crystal  space group  functional  mean atomic volume [Å^3/atom]  measured
chalcopyrite zinc tin phosphide  I-42d  MACE-MPA-0 (machine-learned potential)  23.4  -
Ga1 In1 Te2  Pm  PET-OMAD-S+D3(BJ) (machine-learned potential)  30.1  -
Co2 Ga3 Ir1  P4/mmm  PBEsol  12.3  -
Lu2In3N5  Immm  PBE  13.2  -
hexagonal zinc sulphide  -  PBEsol  19.2  volume 19.81 Å³/atom (diffraction)
Co2PAs  Pmn21  SevenNet-l3i5 (machine-learned potential)  12.4  -
ilmenite CdSnO3  R-3  LDA  12.7  -
Br3 F3 In2 Rb2  R3m  PET-MAD-S 1.6 (machine-learned potential)  27.3  -
S3 Te5  Pm-3m  SevenNet-l3i5 (machine-learned potential)  27.0  -
Co1 Fe5  Cmmm  PBE  11.4  -
Sn2CGe  R3m  MACE-MPA-0 (machine-learned potential)  22.2  -
Pb2 Se1 Te1  Pmc21  MACE-MPA-0 (machine-learned potential)  33.7  -
Al1 Ga1 P2  Pmc21  PBE  20.9  -
Al2 Eu1 Si2  P-3m1  PET-OMat-S (machine-learned potential)  21.5  volume 21.98 Å³/atom (293 K, diffraction)
Au1 In1  P4/mmm  PBEsol  19.9  -
In1 N2 Sc1  P-4m2  LDA  14.6  -
zinc-blende SiGe  F-43m  PET-OMAD-S (machine-learned potential)  21.2  -
Br2 Cs1 I4 Rb1 Sn1  Cm  PBE  45.3  -
orthorhombic Sb2Se3  Pnma  LDA  26.1  volume 26.92 Å³/atom (diffraction)
B2 Co3 Zr1  P6/mmm  PBE  10.3  volume 10.39 Å³/atom (diffraction)
CaMgGe4O10  P1  r²SCAN  11.0  -
In2Sb2S3Te3  Cm  PET-OMat-S+D3(BJ) (machine-learned potential)  27.1  -
Pb3 S2 Se2 Sn5 Te4  P1  MACE-MPA-0 (machine-learned potential)  31.0  -
Zr5AsSb3  P63/mcm  LDA  20.2  -
Ga3P2As  P3m1  PBE  21.8  -
gallium(II) sulfide (GaS)  P63mc  SevenNet-l3i5+D3(BJ) (machine-learned potential)  21.4  GaS (P63/mmc): volume 21.57 Å³/atom (diffraction)
In1 N4 Sc3  C2/m  PBEsol  11.5  -
Ga2SeS  P3m1  LDA  22.1  -
Al1 As1 Ga1 In2 Sb3  Pmm2  PET-OMat-S (machine-learned potential)  31.5  -
Ca4Se3SO12  Pm  MACE-MPA-0 (machine-learned potential)  14.8  -
Al2 Ni1 Ru1  P4/mmm  PET-OMat-S (machine-learned potential)  12.9  -
α-titanium  P63/mmc  PBEsol  16.6  volume 17.64 Å³/atom (diffraction)